Simulation summary

SiTe (space group P-3m1), sheet, 1 layer; DFT (LDA); electronic density of states near the Fermi level (within about 0.2 eV) 0.165 states/eV per atom
GeHf4Si (space group I422, No. 97); DFT (r2SCAN); unit-cell parameter a 6.567 angstrom; c 5.226 angstrom; mass density 12.01 g cm⁻³; nearest-neighbor distance averaged over all atoms 2.740 angstrom; shortest nearest-neighbor distance 2.613 angstrom
Au2MgZn5 (space group C2/m, No. 12); BEEF-vdW; calculated bandgap energy 0.0 eV
V3W3N4 (space group P4mm), (110) surface, 6.1 Å film; DFT-PBEsol; electronic density of states near the Fermi level (within about 0.2 eV) 0.690 states/eV per atom
AsLaSbY (space group R3m, No. 160), neutral La antisite on the Y site (La_Y), 28 atoms per supercell, pure elements as reference; DFT (r2SCAN); formation energy E_f 0.0 eV
Zr4Zn2S (space group C2/m), (100) surface, 8.9 Å film; DFT-PBEsol; surface energy per unit area 1.9 J m-2
S3TeW2 (space group C2/m, No. 12), 2D form, N = 2 layers; r2SCAN+SOC; VBM depth below vacuum 4.4 eV
CeHg (space group Pm-3m); DFT-PBEsol; unit-cell parameter a 3.748 angstrom; mass density 10.74 g cm⁻³; nearest-neighbor distance averaged over all atoms 3.246 angstrom; shortest nearest-neighbor distance 3.246 angstrom [lab value: a = 3.816 Å (CsCl type)]
AlB2N3 (space group P6_3/mcm, No. 193); hybrid DFT (HSE06); calculated bandgap energy 4.4 eV
Hf3S3Se2Te, neutral Te antisite on the S site (Te_S) in a sheet, supercell size: 36 atoms; DFT (r2SCAN); VBM depth below vacuum 5.7 eV
Ga3Mg3Zr2 (space group Pmmm, No. 47); DFT (r2SCAN); unit-cell parameter a 4.038 angstrom; b 4.242 angstrom; c 8.693 angstrom
MnRhSb (space group F-43m, No. 216), Sb-site In (In_Sb), 1 in every 8 substituted; DFT (r2SCAN); unit-cell parameter a 6.109 angstrom; doped-site bond distance d_avg, averaged over the 4 nearest neighbours 2.685 angstrom; change in average atomic volume 0.429 %
Mg3ZrCu4 (space group R-3m), Mo substituting for Zr, 1 in 4; DFT (r2SCAN); electronic density of states near the Fermi level (within about 0.4 eV) 0.418 states/eV per atom
TlCdAsBr6 (space group P312); DFT-PBEsol; unit-cell parameter a 6.946 angstrom; c 7.136 angstrom
(001) F4FeMg surface (space group C2/c, No. 15), film thickness 5.3 Å; BEEF-vdW; E_vac − E_CBM 4.6 eV
SrAuBi2, (100) film, about 7 Å thick (on the ordered crystal's own axes); hybrid DFT (HSE06); calculated bandgap energy 0.0 eV
titanium dichloride (TiCl2) (space group R3m, No. 160), 2D form, N = 4 layers; HSE06+D3(BJ) (remark: doubtful); VBM depth below vacuum 4.5 eV
CsO4OsRb2 (space group I-4m2, No. 119), Os-site Rh (Rh_Os), 1 in every 4 substituted; r2SCAN+D3(BJ) (remark: doubtful: the cells may differ in a second way, such as a distortion that only some of them made, so their differences needn't come from the stated change); electronic density of states near the Fermi level (within about 0.4 eV) 0.228 states/eV per atom; spin polarization ratio near the Fermi energy 44.72 %
lithia (Li2O) (space group Fm-3m, No. 225), Li-site B (B_Li), 1 in every 32 substituted; GW (G0W0@HSE06); calculated maximum bandgap in the neighbourhood of the Fermi energy 6.720 eV; calculated ε(lowest unoccupied) − ε(highest occupied) 6.720 eV [lab value: undoped Li2O (Fm-3m): optical gap 6.6 eV (optical absorption)]
CaRbSb, (100) slab, approximately 11 Å thick, with Sr on the outermost Ca sites; HSEsol; calculated minimum direct band gap 1.523 eV
Nb3Ni5Sb5 (space group C2, No. 5), Nb-site Ti (Ti_Nb) (site 1 of 2), 1 in every 6 substituted; DFT (r2SCAN); ΔE_sub -0.4 eV
NbSiTa, (110) slab, ~9 Å thick ({112} of the parent tetragonal lattice), outermost Ta replaced by W; DFT (r2SCAN); work function 4.1 eV
K3SeTaTe3 (space group R3m, No. 160), Te-site Bi (Bi_Te), 1 in every 12 substituted; hybrid DFT (HSE06); calculated maximum bandgap in the neighbourhood of the Fermi energy 0.859 eV; calculated ε(lowest unoccupied) − ε(highest occupied) 0.694 eV; cell spin magnetic moment 1 μB; largest single-site spin moment (m_max) 0.307 μB
AuBaGa2 (space group R-3m, No. 166); TM; electronic density of states near the Fermi level (within about 0.2 eV) 0.695 states/eV per atom; mean magnitude of the group velocity on the Fermi surface 4.590 10⁵ m/s
GaIn4P3Sb2 (space group I-4m2, No. 119), neutral P vacancy (V_P) (next to 2 Ga and 2 In), 30 atoms per supercell, pure elements as reference; hybrid DFT (HSE06) (remark: doubtful: it includes the strain energy of another functional's geometry); formation energy E_f 3.0 eV
(100) BiInSn surface (space group I4mm, No. 107), film thickness 9.0 Å; HSEsol; work function 4.1 eV
9R lithium metal; vdW-DF; atomic volume 20 A^3/atom [lab value: volume 21.06 Å³/atom (20 K, diffraction)]
magnesium sesquicarbide (Mg2C3) (space group Pnnm, No. 58); DD-RSH-CAM; calculated maximum bandgap in the neighbourhood of the Fermi energy 2.948 eV; calculated ε(lowest unoccupied) − ε(highest occupied) 2.948 eV
(001) CN2Nb3 surface (space group Immm, No. 71), film thickness 18.8 Å; DFT (r2SCAN); electronic density of states near the Fermi level (within about 0.2 eV) 0.410 states/eV per atom
La2CuAuIn6 (space group Amm2); DFT-PBEsol; B0 73 GPa
iron(III) antimonate (FeSbO4) (space group Cmmm, No. 65); hybrid DFT (HSE06); largest single-site spin moment (m_max) 4.214 μB
Nb2S8TaW (space group P-6m2, No. 187); rVV10; electronic density of states near the Fermi level (within about 0.4 eV) 0.541 states/eV per atom